Computed values

crystal; space group; system; method; remark; result; measured
In2AsSb; Pmn21; -; PET-OMat-S+D3(BJ) (machine-learned potential); -; heat of formation -0.1 eV atom⁻¹; -
Mg5AgAuZn5; Pm; -; PBEsol; -; "average nearest-neighbor distance around Ag (CN = 12) 2.848 angstrom; average nearest-neighbor distance around Au (CN = 12) 2.840 angstrom"; -
Cd2SSe; P3m1; (11-20) surface, 8.4 Å film; PBEsol; -; theoretical direct gap E_g,dir 1.692 eV; -
SrPd2As2; I4/mmm; -; MACE-MPA-0 (machine-learned potential); -; heat of formation -0.8 eV atom⁻¹; -
osmium(IV) oxide; P42/mnm; Bi_Os center, 1 of 8 replaced; SCAN; -; D(E) averaged from about 0.4 eV below to about 0.4 eV above E_F 0.425 states/eV per atom; -
Hf8N5; P-4m2; V_N (q = 0) center (site 1 of 4), 26-site supercell, μ_N at the N-rich limit; PBEsol; -; ΔE_f 4.2 eV; -
TiNbSi4; Amm2; V_Nb (q = 0) center, 30 atoms per supercell, pure elements as reference; PBE; -; ΔE_f 1.7 eV; -
GeSiO4; C2221; (110)-oriented surface, 5.1 Å thick film; optB88-vdW; -; ionisation energy 8.6 eV; -
chalcopyrite ZnSiAs2; I-42d; (110) surface, 7.9 Å film; PBE; -; electron affinity (EA) 4.4 eV; -
TaRu2Al; P4/mmm; -; PET-MAD-S 1.6 (machine-learned potential); -; lowest ω_opt(Γ) (< 0 if imaginary) 141.0 cm-1; -
Pb2SSe; P4/nmm; -; PBE; -; "theoretical width of the largest electronic gap close to E_F 0.545 eV; theoretical E_LUMO − E_HOMO 0.545 eV"; PbS0.5Se0.5 (alloy, Fm-3m): band gap = 0.33 eV (300 K)
delafossite copper indium oxide; -; (11-20)-oriented surface, 10.1 Å thick film; PBE; -; ionisation energy 4.6 eV; -
Si3Ge; P-4m2; -; PBE; -; "frequency of the highest optical mode at Γ in the computed cell 478.0 cm-1; enthalpy of mixing ΔH_mix with respect to pure Fd-3m germanium and Fd-3m silicon 17.95 meV/atom"; -
GaAl2; P-3m1; Zn_Ga center, 1 of 9 replaced; PBEsol; doubtful; D(E) averaged from about 0.4 eV below to about 0.4 eV above E_F 0.338 states/eV per atom; -
Sn2Ge5Si; P3m1; P substituting for Ge (site 1 of 5), 5% P; r2SCAN; -; "lattice parameter along the a axis 4.129 angstrom; c 13.68 angstrom; average bond length at the dopant site (4 nearest neighbors) 2.544 angstrom; volume change per atom -0.466 %"; -
InGa5Te6; Cm; sheet, 1 layer; r2SCAN+rVV10; -; electron affinity (EA) 3.7 eV; -
C15 CaNi2; -; Ca_Ni (q = 0) center, 24-site supercell, μ_Ca at the Ca-rich limit; PET-MAD-S 1.6 (machine-learned potential); -; ΔE_f 2.3 eV; -
titanium orthosilicate; F-43m; -; r2SCAN; -; frequency of the highest optical mode at Γ in the computed cell 1161 cm-1; -
SnSi4C3Ge2; Cm; C_Ge (q = 0) center (3-fold site), simulation box of 30 atoms; GFN1-xTB (tight binding); -; D(E) averaged from about 0.4 eV below to about 0.4 eV above E_F 0.148 states/eV per atom; -
Mo3Se5S; Cm; -; PBE+D3(BJ); -; heat of formation -0.7 eV atom⁻¹; -
delta-tungsten mononitride; -; (11-20)-oriented surface, 5.7 Å thick film; PBE; -; "mean NN distance 2.106 angstrom; film thickness (nucleus to nucleus) 4.136 angstrom; separation of the closest pair of atoms 2.087 angstrom"; -
WGeSi; Cmcm; (001)-oriented surface, 11.6 Å thick film; PBEsol; -; D(E) averaged from about 0.2 eV below to about 0.2 eV above E_F 0.632 states/eV per atom; -
beta-Si3N4; P63/m; (0001) surface, 4.4 Å film; PBE; -; theoretical direct gap E_g,dir 1.289 eV; bulk Si3N4 (γ, spinel, Fd-3m): band gap = 5.05 eV
CoAgAl2; P4/mmm; (110) surface, 8.1 Å film; PBE; -; vacuum work function 4.7 eV; -
hexagonal cadmium(II) telluride; -; Mn_Cd center, 12.5% Mn doping, +1.6% biaxial strain in the (0001) plane; PBEsol; -; "total magnetic moment per cell 5 μ_B; maximum site-projected spin moment 4.196 μ_B"; -
Cs2TiBrI5; I4mm; -; PET-MAD-S 1.6+D3(BJ) (machine-learned potential); -; mean atomic volume 40 Å3/atom; -
2H-tungsten(IV) sulfide; -; 2D sheet, number of layers: 1; rev-vdW-DF2; -; electron affinity (EA) 4.0 eV; WS2 (R3m): electron affinity = 3.62 eV (film, 1 layer, inverse photoemission with UPS)
AlGa3P4; P-43m; -; PBEsol; -; heat of formation -0.4 eV atom⁻¹; -
MgAg3; I4/mmm; Cu_Mg center, 1 of 8 replaced; LDA; doubtful: it includes the strain energy of another functional's geometry; ΔE_sub 1.3 eV; -
AlBN2; -; 2D sheet; revPBE; -; frequency of the highest optical mode at Γ in the computed cell 1280 cm-1; -
europium sulphide; Fm-3m; (001)-oriented surface, 5.7 Å thick film; SevenNet-0 (machine-learned potential); -; surface energy 0.4 J m⁻²; -
hafnium(IV) oxide; Pbca; (001)-oriented surface, 5.0 Å thick film; HSE06@PBE; -; electron affinity (EA) 3.5 eV; HfO2 (phase not stated): electron affinity = 2.5 eV